DFT results

Q: What does PBEsol give for the (110) facet of AlAg2Sc [Fm-3m, no. 225] (9.2 Å slab)?
A: The density of electronic states g(E) within roughly 0.2 eV on either side of the Fermi level is 0.543 states/eV per atom.

Q: What does PBE+D3(BJ) give for P substituting for S (PS) in tungsten sulfide selenide (WSeS) [P-6m2, no. 187] (1/8 substitution)?
A: The substitutional energy is 1.61 eV.

Q: What does r²SCAN give for a neutral vacant Te site (VTe) (next to 3 W) in ordered W0.5Mo0.5Te2 [P-6m2, no. 187] (24-atom cell, chemical potentials of the pure elements) (remark: doubtful: it includes the strain energy of another functional's geometry)?
A: The formation energy E_f is 3.16 eV.

Task: estimate the PBE result for the (100) surface of Ni3Cu [I4/mmm] (5.3 Å film).
Answer: average nearest-neighbour interatomic distance 2.466 Å, z_max − z_min of the slab's atomic positions 3.614 Å and closest atom–atom distance 2.445 Å

Task: estimate the PET-OMat-S (machine-learned potential) result for a neutral vacant Au site (VAu) (next to 10 Au and 2 Sb) in Au5Sb [R32, no. 155] (Au-rich limit, 24-atom supercell).
Answer: formation energy E_f 0.23 eV

Q: What does PBE give for the (100) surface of GaAlP2 [P-4m2] (17.5 Å film)?
A: The specific surface energy is 0.83 J/m2.

Task: estimate the revPBE result for Al2GaInCu4O8 [P2/m, no. 10].
Answer: CBM effective mass 0.52 m₀

Task: estimate the PBEsol result for the (100) facet of CdZn2S3 [Cmc21, no. 36] (5.9 Å slab) (remark: doubtful: it includes the strain energy of another functional's geometry).
Answer: specific surface energy 0.57 J/m2

Task: estimate the PBEsol result for CoTiGe [P-62m, no. 189].
Answer: density of electronic states g(E) within roughly 0.4 eV on either side of the Fermi level 0.817 states/eV per atom, spin polarization near the Fermi level 3.59 % and max. atomic spin moment ms 0.244 Bohr magnetons

Task: estimate the PBEsol result for the (010) facet of Ti2CN [Pmmn, no. 59] (4.2 Å slab).
Answer: specific surface energy 1.82 J/m2

Q: What does HSE06@PBE give for the (001) facet of theta-aluminum(III) oxide (21.9 Å slab)?
A: The calculated lowest direct band-gap energy E_dir is 4.709 eV.
In the lab, bulk Al2O3 (α, R-3c) shows a band gap of 8.8 eV (direct).

Task: estimate the PBEsol result for Hf5TiCr2N8 [I4/mmm].
Answer: density of electronic states g(E) within roughly 0.4 eV on either side of the Fermi level 0.371 states/eV per atom, spin polarization near the Fermi level 8.98 %, max. atomic spin moment ms 2.500 Bohr magnetons and mixing energy relative to Ti3CrN4 and Hf3CrN4 in the P4/mmm structure 9.738 meV/atom

Q: What does PBEsol give for ordered Hf0.25Zr0.75O2 [I-42m, no. 121]?
A: The V/N is 11.0 Å^3/atom.

Task: estimate the PBE result for AlGaScN3 [P3m1, no. 156].
Answer: lattice constant a 3.284 Å and lattice parameter c 15.85 Å

Task: estimate the PET-OMat-S (machine-learned potential) result for a neutral vacant Mo site (VMo) in ordered W0.75Mo0.25B2 [P3m1, no. 156] (48-atom cell, chemical potentials of the pure elements).
Answer: formation energy E_f 2.82 eV

Q: What does vdW-DF-cx give for the (110) surface of SnGe [F-43m] (10.8 Å film, hydrogen-capped)?
A: The electron affinity (EA) is 4.02 eV.

Q: What does PBE+D3(BJ) give for a two-dimensional (2D) nanosheet of BiSbTe3 [Cm, no. 8] (number of layers: 2)?
A: The electron affinity (EA) is 4.36 eV.

Task: estimate the PBEsol result for O substituting for N (ON) (next to 3 Ge) in ordered Sn1.5Ge1.5N4 [R3, no. 146] (1/16 substitution).
Answer: lattice constant a 10.16 Å, lattice parameter c 6.256 Å, mean distance between the dopant and its 3 nearest neighbours 2.045 Å and ΔV_atom/V_atom 2.224 %

Task: estimate the r2SCAN+D4 result for Se3S [Im-3m, no. 229].
Answer: bulk modulus B 84 GPa

Q: What does PET-OMAD-S (machine-learned potential) give for CuIr [P-6m2, no. 187]?
A: The formation enthalpy is 0.10 eV atom⁻¹.

Task: estimate the r²SCAN result for As substituting for Te (AsTe) (next to 1 Cd and 3 Hg) in HgCd2STe2 [P3m1, no. 156] (1/8 substitution).
Answer: lattice constant a 4.433 Å, lattice parameter c 10.99 Å, mean distance between the dopant and its 4 nearest neighbours 2.571 Å and ΔV_atom/V_atom -2.402 %

Task: estimate the r²SCAN result for a neutral N self-interstitial (N_i) in Al5GaN3As3 [P3m1, no. 156] (cell size N_atoms = 48).
Answer: density of electronic states g(E) within roughly 0.4 eV on either side of the Fermi level 0.133 states/eV per atom

Task: estimate the PBE result for Ti2CGe MAX phase.
Answer: lattice constant a 3.091 Å and lattice parameter c 13.00 Å
As measured, it has a = 3.078 Å (powder).

Q: What does LDA give for Ta substituting for Nb in NbMoS4 [P-6m2] (1 in 4)?
A: The density of electronic states g(E) within roughly 0.4 eV on either side of the Fermi level is 0.353 states/eV per atom.